Computed values

Task: estimate the r2SCAN result for orthorhombic barium metasilicate.
Answer: mean atomic volume 16 A^3/atom

Task: estimate the r2SCAN result for DyCu3Mn4O12 in Im-3.
Answer: mean atomic volume 9 A^3/atom

Q: What does r2SCAN give for KNb4O5F in P4/mmm?
A: The mean atomic volume is 13 A^3/atom.
In the lab, KNb4O5F (P4/mmm) shows a volume of 13.15 Å³/atom (diffraction).

Task: estimate the r2SCAN result for Sc5O in C2/c.
Answer: mean atomic volume 20 A^3/atom

Task: estimate the r²SCAN+rVV10 result for Li3F2 in R-3m.
Answer: mean atomic volume 10 A^3/atom

Task: estimate the vdW-DF-cx result for GeSiTe3 in P-31m.
Answer: mean atomic volume 28 A^3/atom

Task: estimate the r2SCAN result for Bi3(TeO6)(BO3) in P63.
Answer: mean atomic volume 14 A^3/atom
Experiment gives Bi3(TeO6)(BO3) (P63) a volume of 13.97 Å³/atom (293 K, diffraction).

Q: What does r2SCAN give for nickeline (nickel arsenide)?
A: The mean atomic volume is 14 A^3/atom.
Experimentally, it has a volume of 14.07 Å³/atom (diffraction).

Task: estimate the r2SCAN result for Te2O5 in P21.
Answer: mean atomic volume 14 A^3/atom
Experiment gives it a volume of 13.85 Å³/atom (diffraction).

Q: What does HSE06 give for ZnIn3AsSe4 in P1?
A: The mean atomic volume is 28 A^3/atom.

Task: estimate the r2SCAN result for Ti3GeN2 in P63/mmc.
Answer: mean atomic volume 12 A^3/atom

Task: estimate the r2SCAN result for Y3As2Se in Immm.
Answer: mean atomic volume 24 A^3/atom

Q: What does r²SCAN+rVV10 give for CuSn2As3 in Cc?
A: The mean atomic volume is 25 A^3/atom.

Task: estimate the r²SCAN+U result for Cu11Ta6O26 in P-1.
Answer: mean atomic volume 12 A^3/atom

Q: What does r²SCAN+rVV10 give for K4BeP2 in R-3m?
A: The mean atomic volume is 32 A^3/atom.
In the lab, it shows a volume of 32.36 Å³/atom (diffraction).

Q: What does r²SCAN+rVV10 give for Bi3Te2Se2 in R-3m?
A: The mean atomic volume is 32 A^3/atom.